When the (010) orthorhombic ZnSiN2 surface (thickness t = 9.4 Å) is calculated with PBEsol, the mean NN distance is 1.776 Å, the film thickness (nucleus to nucleus) is 8.237 Å and the minimum nearest-neighbour distance is 1.652 Å.

We ran PBEsol on a neutral Bi vacancy defect in Bi4 O12 Si3 in #220 (simulation box of 38 atoms) and found that its avg. 1NN radial relaxation around the defect (+ outward, − inward) is 0.279 Å and its largest displacement of a host atom is 0.397 Å.

When I substituting for Te (site 2 of 2) in Ba2GeSe2Te2 in P21/m (1 in 8) is calculated with PBEsol, the a is 7.312 Å, the lattice constant b is 7.155 Å, the c-axis length is 9.254 Å, the ⟨dNN⟩ at the dopant site is 3.054 Å and the change in cell volume per atom is -0.247 %.

We ran PBEsol on ordered In0.8Al0.2P0.6As0.4 in #160 and found that its a is 4.155 Å, its c-axis length is 50.95 Å, its D_calc is 4.768 g/cm3, its mean NN distance is 2.511 Å and its minimum nearest-neighbour distance is 2.360 Å.

We ran rigid-ion Morse (force field) on the (001) m-ZrO2 surface (thickness t = 5.2 Å) and found that its surface energy σ is 2.2 J m⁻². Experimentally, ZrO2 (monoclinic, P21/c) has a mean surface energy of 1.9 J/m² (surface enthalpy, derived from calorimetric data).

When the (001) baddeleyite TiO2 surface (thickness t = 9.9 Å) is calculated with PBEsol, the surface energy σ is 0.9 J m⁻². As measured, TiO2 (rutile, P42/mnm) has a mean surface energy of 2.2 J/m² (calorimetry).

We ran TPSS on Al8 As4 N2 P1 Sb1 in #42 (remark: doubtful: it includes the strain energy of another functional's geometry) and found that its excess enthalpy over a mechanical mixture of Pmm2 Al4NAs2Sb and Pmm2 Al4NAs2P is 5.982 meV atom⁻¹.

We ran PET-MAD-S 1.6 (machine-learned potential) on the (110) tetragonal MgF2 surface (thickness t = 9.8 Å) and found that its surface energy σ is 0.8 J m⁻².

We ran LDA on ScGaAl2O6 in R3 and found that its a is 4.918 Å and its c-axis length is 13.38 Å.

When a Sb dopant on a Si site (next to 1 C) in C1 Ge2 Si3 in #156 (1-in-12 replacement) is calculated with PBE, the density of states within about 0.4 eV of the Fermi energy is 0.161 states/eV per atom.

When Ca1 Mg1 Mn3 O8 in #8 is calculated with revPBE, the total magnetic moment per atom is 0.7 μ_B/atom.

When a Ge dopant on an As site (site 1 of 2) in ordered GaAs0.5Sb0.5 in #25 (1-in-6 replacement) is calculated with PBE, the substitution energy E_sub is 0.9 eV.

When a sheet of Ga2 In4 S3 Se3 is calculated with PBE+D3, the valence band maximum below the vacuum level is 5.9 eV.

We ran LDA on the (001) Cr1 Mo1 Si2 surface in #4 (thickness t = 14.1 Å) and found that its density of states within about 0.2 eV of the Fermi energy is 0.845 states/eV per atom.

When a neutral S interstitial in NaLi3S2 in Fd-3m (24-atom cell, from the pure elements) is calculated with SevenNet-0 (machine-learned potential), the defect formation energy is 1.7 eV.

We ran PBEsol0 on a neutral Ga vacancy defect (next to 4 P) in ordered GaP0.75As0.25 in #38 (simulation box of 32 atoms) (remark: doubtful) and found that its computed widest band gap in the vicinity of the Fermi level is 1.440 eV and its net spin magnetic moment per cell is 1 Bohr magnetons. Experiment gives GaP0.75As0.25 (alloy, F-43m) a band gap of 2.12 eV (300 K, indirect, single-crystal epitaxial film, optical measurement).

We ran PBE+rVV10L on the (010) orthorhombic PtSi surface (thickness t = 3.6 Å) and found that its density of states within about 0.2 eV of the Fermi energy is 0.606 states/eV per atom.

When the (11-20) Fe1 Ni1 surface in #187 (thickness t = 6.2 Å) is calculated with r²SCAN (remark: doubtful: it includes the strain energy of another functional's geometry), the surface energy σ is 2.2 J m⁻².

When the (100) ordered Hf0.5Ti0.5O2 surface in #119 (thickness t = 7.8 Å) is calculated with PBE+U, the valence band maximum below the vacuum level is 6.6 eV.

When B4 Fe2 Mo1 in #71 is calculated with SevenNet-l3i5 (machine-learned potential), the mean atomic volume is 8 Å³ per atom. Measurements on it find a volume of 8.47 Å³/atom (diffraction).

When ordered CaHf0.75Zr0.25S3 in #6 is calculated with r²SCAN (remark: doubtful: it includes the strain energy of another functional's geometry), the excess enthalpy over a mechanical mixture of Pnma CaZrS3 and Pnma CaHfS3 is 0.089 meV atom⁻¹.

We ran PBE on a sheet of Bi3 Sb1 Se6 (remark: doubtful: it includes the strain energy of another functional's geometry) and found that its E_form is -0.3 eV atom⁻¹.

We ran SevenNet-0 (machine-learned potential) on MoW2Re in Ama2 and found that its S-wave velocity of the polycrystalline material is 2.211 km s⁻¹ and its Debye temperature (elastic) is 295.2 K.

When Ge4 Pb1 Si3 Sn8 in #156 is calculated with PET-OMAD-S (machine-learned potential), the E_form is 0.2 eV atom⁻¹.